First-principles data

Within revPBE+D3(BJ), Se in P3121 (+2.4% biaxial strain in the (0001) plane) is found to have a volume of 23.9 Å³/atom. When unstrained Se (P3121) is measured, the volume is 27.26 Å³/atom (diffraction).

Within DFT (LDA), GaB2N2Sb in Cm is found to have a DOS within ~0.2 eV of EF of 0.206 states/eV per atom.